Zr2Rh3Si (R-3m), neutral N interstitial (N_i), calculated in a cell of 24 atoms | GGA-PBEsol | density of states within about 0.4 eV of the Fermi energy: 0.596 states/eV per atom
YPt6B2 (P-31m) | r2SCAN meta-GGA | length of lattice vector a: 5.548 Å | c-axis length: 5.521 Å
HfTi4C2N3 (C2/m), (001) face, d_slab = 9.7 Å | r2SCAN meta-GGA | surface formation energy: 2.5 J/m²
YNb3Fe8 (P3m1), neutral Nb antisite on the Fe site (NbFe) (next to 6 Fe, 4 Nb and 2 Y), pure-element reservoirs, 36-atom supercell | MACE-MPA-0 (machine-learned potential) | ΔEf: 0.8 eV
YSc4AlN6 (Cm), Se-for-N substitution (SeN) (next to 1 Al, 3 Sc and 2 Y), 1/12 substitution | MS0 | calculated largest energy gap near the Fermi level: 0.782 eV | calculated HOMO-LUMO gap: 0.000 eV
ordered Zr2Al0.5In0.5 (Amm2) | r2SCAN+SOC (remark: doubtful: it includes the strain energy of another functional's geometry) | mixing energy relative to Zr2In and Zr2Al in the P63/mmc structure: 9.535 meV/atom
Rb2LiCrBr6 (P-3m1), (10-10) surface, 18.9 Å film | HSE06 hybrid DFT | E_vac − E_CBM: 3.4 eV
Nb2VMo (Fm-3m), (110) surface, 11.2 Å film | GGA-PBEsol | calculated VBM–CBM gap: 0.0 eV
CrFeRh4Ga2 (P4/mmm), Pd-for-Rh substitution (PdRh), 1/16 substitution | r2SCAN meta-GGA | density of states within about 0.4 eV of the Fermi energy: 0.516 states/eV per atom | spin polarisation in the vicinity of the Fermi level: 26.67 % | cell spin magnetic moment: 32.6 μB | largest local magnetic moment (spin contribution): 3.451 μB
Zn4SSe3 (P3m1), neutral Cu interstitial, 32-atom cell | GGA-PBEsol (remark: doubtful: the moment doesn't fit the electron count, so bands are partly filled on this k-mesh) | cell spin magnetic moment: 0.667 μB | largest local magnetic moment (spin contribution): 0.113 μB
K2MnH6 (Fm-3m), (110) surface, 5.7 Å film | DFT-LDA | net magnetic moment μ: 0.3 μB/atom
PtNi5Al6 (P4/mmm) | r2SCAN meta-GGA | density of states within about 0.4 eV of the Fermi energy: 0.405 states/eV per atom
V3Fe4Ga (Pmmm) | r2SCAN meta-GGA (remark: doubtful) | calculated VBM–CBM gap: 0.0 eV
MgMn5O8 (I-4m2), Re-for-Mn substitution (ReMn) (site 1 of 2), 1/10 substitution | DFT-LDA (remark: not the ground state; doubtful: it includes the strain energy of another functional's geometry) | energy of substitution: 3.3 eV
La8Al2Ge (C2/m), (001) face, d_slab = 13.4 Å | HSE06 hybrid DFT | work function Φ: 2.7 eV
ScRuIn (I4mm), (110) face, d_slab = 11.8 Å | r2SCAN+D3(BJ) | work function Φ: 4.2 eV
lacunar spinel V4GeSe8 (F-43m), (001) surface, 15.1 Å film | GGA-PBEsol | surface formation energy: 0.3 J/m²
MgMn4O8 (C2), N-for-O substitution (NO) (site 4 of 4), 1/16 substitution | LDA+U | cell spin magnetic moment: 1 μB | largest local magnetic moment (spin contribution): 3.682 μB
Li3LaAt6 (C2) | r2SCAN meta-GGA | length of lattice vector a: 7.799 Å | unit-cell parameter b: 13.62 Å | c-axis length: 7.793 Å
Cd2HgS2Se (Imm2) | PET-MAD-S 1.6 (machine-learned potential) | lowest optical-branch frequency at the BZ center (negative for an imaginary mode): 24.23 cm-1
Ra2TeH2 (I4/mmm), (101) face, d_slab = 8.5 Å | HSEsol | ionization potential (IP): 3.2 eV
tetragonal InTe (I4/mcm), Sn substituting for In (4-fold site), 1 in 16 | r2SCANh (remark: doubtful) | calculated largest energy gap near the Fermi level: 0.269 eV | calculated HOMO-LUMO gap: 0.269 eV | cell spin magnetic moment: 1 μB [measured: undoped InTe (tetragonal TlSe-type, I4/mcm): band gap 0.4 eV (77 K, scanning tunnelling spectroscopy)]
Mg3Ga2Al, (010) thin film, ~7 Å slab cut parallel to {001} of the tetragonal parent structure, with Cd occupying the outermost Mg sites | PBEsol+D3(BJ) | density of states within about 0.2 eV of the Fermi energy: 0.452 states/eV per atom
PdSe (P42/m), Ge-for-Se substitution (GeSe), 1/16 substitution | r2SCAN-L (remark: doubtful: it includes the strain energy of another functional's geometry) | energy of substitution: 1.0 eV
Ag4Al5 (C2/m) | r2SCAN meta-GGA | density of states within about 0.4 eV of the Fermi energy: 0.293 states/eV per atom
Cd6SSe2Te3 (Pmm2), As-for-Se substitution (AsSe), 1/4 substitution | r2SCAN meta-GGA (remark: doubtful: the moment doesn't fit the electron count, so bands are partly filled on this k-mesh) | calculated largest energy gap near the Fermi level: 0.704 eV | calculated HOMO-LUMO gap: 0.000 eV
BaCa3Al8 (Cm), neutral Al vacancy (site 1 of 6), 36-atom cell, from the pure elements | MACE-MPA-0 (machine-learned potential) | ΔEf: 1.0 eV
TiTaCu2Ge4 (P4mm), neutral Ge vacancy (VGe) (next to 4 Ge, 2 Ta and 2 Ti), calculated in a cell of 32 atoms | r2SCAN+D3(BJ)-ATM+SOC | density of states within about 0.4 eV of the Fermi energy: 0.329 states/eV per atom
ordered Mg0.2Zn0.8Pt (P4/mmm), (110) face, d_slab = 8.1 Å | WC | density of states within about 0.2 eV of the Fermi energy: 0.363 states/eV per atom
MgZn2O3 (P-3m1), (11-20) face, d_slab = 9.0 Å | optB88-vdW | calculated VBM–CBM gap: 0.9 eV [measured: MgZn2O3 (alloy, P63mc): band gap 3.99 eV (film, optical transmission)]
Ca8As5Se (I-4) | r2SCAN meta-GGA | length of lattice vector a: 8.911 Å | c-axis length: 8.927 Å
Rb2Cu2ZrS4 (C2/m), (010) surface, 7.6 Å film | r2SCAN+rVV10 | ionization potential (IP): 4.3 eV